Calculated properties

When neutral O at an interstitial site in zirconium molybdenum selenide (ZrMoSe4) (P-6m2) (calculated in a cell of 24 atoms) is calculated with r2SCAN+rVV10, the DOS within ~0.4 eV of EF is 0.104 states/eV per atom. When the (100) facet of NiFe intermetallic (C2/m) (d_slab = 4.1 Å) is calculated with DFT-PBE, the average nearest-neighbour interatomic distance is 2.416 Å, the z_max − z_min of the slab's atomic positions is 2.027 Å and the shortest nearest-neighbor distance is 2.404 Å. We ran SevenNet-0 (machine-learned potential) on a N-on-O substitution (site 3 of 5) in In2GeSiO7 (Cm) (site fraction 1/21) and found that its substitution energy E_sub is 5.00 eV. We ran DFT (LDA) on Mg2Sc intermetallic (P63/mmc) and found that its DOS within ~0.4 eV of EF is 1.091 states/eV per atom. We ran DFT-r2SCAN on a C-on-N substitution in gallium nitride (GaN) (I-4m2) (biaxial ε∥ = -2.4% on (001), doping level 1/16) (remark: doubtful: the moment doesn't fit the electron count, so bands are partly filled on this k-mesh) and found that its total spin moment per cell is 0.750 μB and its largest local magnetic moment (spin contribution) is 0.179 μB. When Bi2Se2Te (R-3m) is measured, the formation enthalpy is -128 kJ/mol. We ran PBE+D3(BJ) on skippenite (Bi2Se2Te) and found that its E_form is -0.32 eV/atom. We ran DFT-PBE on the (010) facet of ordered WGe0.5Si1.5 (Amm2) (d_slab = 6.9 Å) and found that its surface energy is 2.05 J/m2. In the lab, BaCu2O2 (I41/amd) shows a = 5.722, c = 10.064 Å (diffraction). We ran DFT-r2SCAN on barium copper oxide (BaCu2O2) (I41/amd) and found that its crystallographic density Dx is 5.970 g/cm^3, its average nearest-neighbour interatomic distance is 1.992 Å, its lattice constant a is 5.726 Å, its lattice constant c is 10.06 Å and its average distance from Ba to its 2 nearest neighbors is 2.626 Å. When a neutral vacancy on the O sublattice (site 1 of 2) in barium oxide (BaO2) (Pnma) (calculated in a cell of 24 atoms) is calculated with PBE+D3(BJ), the theoretical largest eigenvalue gap in the neighborhood of the Fermi level is 3.430 eV and the theoretical E_LUMO − E_HOMO is 3.430 eV. When the (100) facet of Mn2Fe3 intermetallic (C2/m) (d_slab = 6.9 Å) is calculated with revPBE (remark: doubtful), the DOS within ~0.2 eV of EF is 1.670 states/eV per atom. When the (11-20) facet of Cs4PBr (R-3m) (d_slab = 9.4 Å) is calculated with DFT-PBE, the electron affinity χ is 1.82 eV. We ran DFT (LDA) on Hg substituting for Ga in Li2IrGa (F-43m) (1 in 8) and found that its DOS within ~0.4 eV of EF is 0.288 states/eV per atom. When a Pb-on-Al substitution in ordered WAl0.5Ga0.5B (C2) (site fraction 1/5) is calculated with DFT-r2SCAN, the substitution energy E_sub is 4.03 eV. When BiSbTe3 (P21/m) is calculated with PBE+D3(BJ), the lattice constant a is 7.501 Å, the cell parameter along the b axis is 4.327 Å, the lattice constant c is 10.36 Å, the crystallographic density Dx is 7.258 g/cm^3, the average nearest-neighbour interatomic distance is 3.034 Å and the conventional unit cell angle β is 103.9 deg. When a 2D sheet of yttrium lutetium chloride (YLuCl6) (C2) (4L) is calculated with PBE+D3(BJ), the valence band maximum below the vacuum level is 8.13 eV. We ran MEAM (force field) on the (001) facet of Co2Cu3 intermetallic (Immm) (d_slab = 18.4 Å) and found that its surface energy is 1.49 J/m2. When the (110) facet of titanium platinum silicide (TiPtSi) (F-43m) (d_slab = 10.4 Å) is calculated with DFT-PBE, the average nearest-neighbour interatomic distance is 2.495 Å, the z_max − z_min of the slab's atomic positions is 8.396 Å and the shortest nearest-neighbor distance is 2.424 Å. When ordered W0.5Mo0.5 (Ama2) is calculated with PET-OMat-S (machine-learned potential), the E_form is 0.13 eV/atom. When a neutral single vacancy (site 1 of 2) in graphite (C) (P63/mmc) (calculated in a cell of 36 atoms) is calculated with rev-vdW-DF2 (remark: doubtful: the moment doesn't fit the electron count, so bands are partly filled on this k-mesh), the theoretical E_LUMO − E_HOMO is 0.000 eV. We ran DFT-PBEsol on a F-on-O substitution (site 1 of 4) in ordered Ba0.5Sr0.5TiO3 (Amm2) (site fraction 1/18) and found that its substitution energy E_sub is -0.62 eV. When a neutral Cl vacancy in Cs2CoNiCl6 (P-3m1) (30-atom cell) is calculated with DFT-PBEsol, the theoretical E_LUMO − E_HOMO is 0.058 eV. When a neutral Cl interstitial in LaBi2O4Cl (P4/mmm) (32-atom cell, from the pure elements) is calculated with LAK (remark: doubtful: it includes the strain energy of another functional's geometry), the energy of formation is 3.10 eV. In experiments on MoS1.5Se0.5 (alloy, P63/mmc), the optical gap is 1.79 eV (1 layer, photoluminescence). When a 2D sheet of ordered MoS1.5Se0.5 (Pmn21) (1 monolayer) is calculated with HSE06@PBE, the theoretical energy gap is 2.28 eV. We ran AM05 on Pt substituting for Ag (site 2 of 2) in 4H-Ag (P63/mmc) (1 in 36) (remark: doubtful) and found that its DOS within ~0.4 eV of EF is 0.289 states/eV per atom. When an O-on-N substitution (site 3 of 4) in scandium indium nitride (Sc5InN6) (P2/m) (site fraction 1/12) is calculated with DFT-PBE, the lattice constant a is 5.571 Å, the cell parameter along the b axis is 3.218 Å, the lattice constant c is 7.868 Å, the ⟨dNN⟩ (dopant site, 6-fold coordination) is 2.307 Å and the change in average atomic volume is -0.279 %. We ran DFT-PBE on neutral Li at an interstitial site in CSi9 (I-4m2) (carbon-rich, 50 atoms/cell) and found that its energy of formation is -0.01 eV. We ran DFT-PBEsol on the (110) facet of Pb3S2Se (I4/mmm) (d_slab = 6.0 Å) and found that its average nearest-neighbour interatomic distance is 2.695 Å, its z_max − z_min of the slab's atomic positions is 2.801 Å and its shortest nearest-neighbor distance is 2.651 Å. We ran DFT-PBEsol on neutral antisite Nb on the Hf sublattice in titanium hafnium niobium carbide (TiHfNbC3) (P3m1) (pure-element reservoirs, 24-atom supercell) and found that its energy of formation is 0.68 eV. When the (001) facet of barium manganese oxide (Ba2MnO3) (C2/c) (d_slab = 12.7 Å) is calculated with DFT-PBE (remark: not the ground state), the theoretical energy gap is 0.58 eV. When ordered Hf0.5Zr0.5SnS4 (C222) is calculated with DFT-PBE (remark: doubtful: the cell and its end members may not have kept one structure), the alloy formation enthalpy from the I-4m2 parent compounds ZrSnS4 and HfSnS4 is 0.088 meV atom⁻¹. We ran DFT-PBE on the (110) surface of Cr3Te4 (C2/m) (11.2 Å film) (remark: doubtful: it includes the strain energy of another functional's geometry) and found that its surface energy is 0.44 J/m2. When the (11-20) facet of WC-type TaC (d_slab = 6.0 Å) is calculated with DFT-PBEsol, the DOS within ~0.2 eV of EF is 0.497 states/eV per atom.